Simulation summary

[r²SCAN] Pt2Sc2O7 [Fd-3m, cubic]: modulus of rigidity = 116 GPa, elastic modulus = 297 GPa
[GGA-PBEsol] TiV7 [R-3m]: modulus of rigidity = 28 GPa, elastic modulus = 80 GPa
[r2SCAN+rVV10] BaIn2P2 [P63/mmc, hexagonal]: cell volume per atom = 27.7 Å^3/atom; vs measured: BaIn2P2 (P21/m): volume 26.92 Å³/atom (90 K, diffraction)
[r²SCAN] Ag2MgSiSe3S [Pc, monoclinic]: E_f = -0.67 eV/atom
[r2SCAN+rVV10] NaInSe2 [R-3m, rhombohedral], (10-14) facet: surface energy σ = 0.39 J m-2
[r²SCAN] Fe6Co [R-3m, rhombohedral], (02-27) facet: surface energy σ = 2.57 J m-2
[r2SCAN+rVV10] V3AsTe3 [P63/m, hexagonal]: calculated band gap = 0.00 eV
[r2SCAN+rVV10] CuGa3As2Te2 [P-4m2]: density = 5.71 g cm⁻³, formation energy ΔE_cp relative to the most competing phases = 16 meV per atom, cohesion energy = 3.41 eV/atom